First-principles data

compound & symmetry & case & experimental value & functional & remark & ionization potential (IP) [eV] \\
\hline
Al$_2$SeS & R3m, rhombohedral & 2D sheet, 3 layers & - & PBE+D3(BJ) & doubtful & 5.77 \\
NaLiNb2Br12 & Pc & sheet, 1 layer & - & r2SCAN+rVV10 & doubtful & 7.00 \\
In$_4$As$_3$Sb & P3m1, trigonal & (11$\bar{2}$0) surface, 8.9 Å film & - & PBE+D3(BJ) & - & 4.86 \\
baddeleyite-type titanium dioxide & - & (100) surface, 4.7 Å film & TiO2 (phase not stated): ionisation energy = 7.3 eV & PBE & - & 7.67 \\
scandium nitride (ScN) & - & film, in (001) orientation,, about 14 Å thick, with Al for the outermost Sc & - & PBEsol & - & 5.35 \\
ZnHgSSe & P3m1, trigonal & (11$\bar{2}$0) surface, 4.1 Å film & - & PBEsol & - & 5.94 \\
germanium dioxide (GeO$_2$) & - & film, in (001) orientation,, about 11 Å thick & - & r2SCAN & - & 8.49 \\
HgCd$_2$S$_2$Se & P3m1, trigonal & (11$\bar{2}$0) surface, 8.5 Å film & - & PBE & - & 5.78 \\
In2TeSe & Cm & sheet, 1 layer & - & r2SCAN+D3(BJ) & doubtful & 5.85 \\
GaInSbAs & P3m1, trigonal & (11$\bar{2}$0) surface, 6.6 Å film & - & HSE06 & - & 5.43 \\
alpha-aluminum hydride & - & (11$\bar{2}$0) surface, 6.7 Å film & - & PBEsol+D3(BJ) & - & 6.38 \\
MgSb$_2$ & P2$_1$/m, monoclinic & (010) surface, 8.1 Å film & - & PBEsol & - & 4.51 \\
Al2TeSe & R3m & sheet, 1 layer & - & LDA & - & 5.42 \\
thortveitite-type zinc pyrovanadate & - & (110) surface, 5.0 Å film & - & PBEsol & - & 7.67 \\
2H-tin disulfide & P$\bar{3}$m1, trigonal & 2D sheet, 2 layers & SnS2 (P-3m1): ionisation energy = 6.54 eV & LDA & - & 6.89 \\
rocksalt lead sulfide & Fm$\bar{3}$m, cubic & (001) surface, 14.6 Å film & PbS (Fm-3m): ionisation energy = 5 eV (photoemission threshold) & r2SCAN & - & 4.22 \\
SnSi$_2$CGe$_2$ & Imm2, orthorhombic & (100) surface, 3.8 Å film & - & WC & - & 4.86 \\
ZnSn$_3$O$_4$ & Pmm2, orthorhombic & 2D sheet, 2 layers & - & LDA & doubtful & 4.92 \\
Mg$_3$H$_2$Cl$_4$ & - & film, in (100) orientation,, about 7 Å thick (on the ordered crystal's own axes), with I for the outermost Cl & - & PBE+D3(BJ) & - & 5.67 \\
Al$_2$InScN$_4$ & P3m1, trigonal & (11$\bar{2}$0) surface, 8.3 Å film & - & LDA & - & 5.09 \\
BiCuOTe & P4/nmm, tetragonal & (100) surface, 8.0 Å film & - & r2SCAN & - & 3.90 \\
MoSeTe & R3m & sheet, 2 layers & - & r2SCAN & doubtful & 4.17 \\
Ge$_2$SSe & Pmc2$_1$, orthorhombic & 2D sheet, 1 layer & Ge2SSe (alloy, Pnma): ionisation energy = 5.6 eV (XPS) & HSE06 & doubtful: the step to a band edge, which was taken from another method's bands, may not hold here & 5.00 \\
Ge2SiN4 & P21/m & (010) surface, 6.1 Å film & - & PBEsol & - & 6.25 \\